crystal & symmetry & system & functional & volume [Å³ per atom] & experiment \\
\hline
CoPd$_5$Ge$_3$ & #38 & no spin & r²SCAN & 14.8 & - \\
HfCuAg$_2$ & #129 & - & r²SCAN & 17.0 & - \\
ZnSc$_3$HfNb$_5$N$_{10}$ & #20 & - & r²SCAN & 10.8 & - \\
BaMg2In2N4 & P4/m & - & r²SCAN & 15.3 & - \\
ZnIn2SnO6 & Pcca & - & r2SCAN+rVV10 & 12.3 & - \\
NiRh$_2$Sb$_3$ & #193 & - & r2SCAN+rVV10 & 18.4 & - \\
CsBeVS$_3$ & #12 & - & r²SCAN & 21.7 & - \\
Cu$_2$Bi & #225 & - & r2SCAN+rVV10 & 19.6 & - \\
Ga$_6$B & #1 & - & r²SCAN & 17.6 & - \\
CuCoAuSe$_3$ & #6 & - & r2SCAN+rVV10 & 17.3 & - \\
SrZr$_3$CS$_5$ & #2 & - & r²SCAN & 22.0 & - \\
Hf$_3$MoN$_6$ & #189 & - & r²SCAN & 14.8 & - \\
CaHf$_5$Pd & #11 & - & r²SCAN & 22.9 & - \\
Pd$_4$P & #6 & - & r²SCAN & 14.8 & - \\
Sn$_2$Sb$_2$O$_5$ & #64 & - & r2SCAN+rVV10 & 18.2 & - \\
Cs2RbK6P3 & Pmmn & - & LAK & 32.5 & - \\
Ba$_2$Y$_2$S$_5$ & #26 & - & r²SCAN & 27.4 & - \\
CsZnBi & #63 & - & r²SCAN & 45.5 & - \\
K$_2$NaTiF$_6$ & #71 & - & r2SCAN+U & 14.6 & - \\
Mg2CoO4 & P4122 & - & HSE & 9.9 & - \\
Ca$_3$IrO$_6$ & #14 & - & HSE & 12.8 & - \\
MgTe & #194 & - & r2SCAN+rVV10 & 26.0 & MgTe (P63mc): volume = 33.00 Å³/atom (diffraction) \\
La$_3$Si$_3$Sb & #63 & - & r²SCAN & 27.0 & - \\
TbMo6S8 & R-3 & - & r²SCAN & 18.2 & - \\